First-principles data

* cubic BAs in F-43m: r2SCAN+D3(BJ)-ATM volume 14 Å³ per atom; vs experiment: volume = 13.63 Å³/atom (diffraction)
* corundum-type vanadium sesquioxide, uniaxially strained by +0.8% along [0001]: r²SCAN lowest optical-branch frequency at the BZ center (negative for an imaginary mode) 172.7 cm⁻¹
* YAgS2 in C2: PET-OMat-S+D3(BJ) (machine-learned potential) volume 21 Å³ per atom
* intermetallic Ti₂Ru in P4/mmm: r²SCAN phonon-limited basal-plane resistivity at 300 K 38.16 μΩ·cm, phonon-induced electrical resistivity in the c direction at 300 K 75.16 μΩ·cm, electron-phonon interaction constant lambda 0.858, conduction-electron mean free path at 300 K 3.705 nm
* GaInPSb in R3m, uniaxially strained by +1.2% along [0001]: r²SCAN average DOS within approximately ±0.2 eV of the Fermi level 0.060 states/eV per atom, strain-induced change in total energy 1.296 meV/atom, tension-positive uniaxial stress 1.247 GPa
* AlInPSb in P222₁: r²SCAN conduction-band effective mass 0.13 m_e
* MgZrSb (magnesium zirconium antimonide) in P4/nmm: PET-OMAD-S (machine-learned potential) Voigt–Reuss–Hill shear modulus 30.97 GPa, VRH Young's modulus 80.85 GPa, stiffness matrix element C11 93.01 GPa, stiffness matrix element C12 59.86 GPa, stiffness matrix element C13 42.44 GPa, stiffness matrix element C33 153.3 GPa
* KAg₃TiSe₄ (potassium silver titanium selenide) in P4̄3m: PBEsol volume 28 Å³ per atom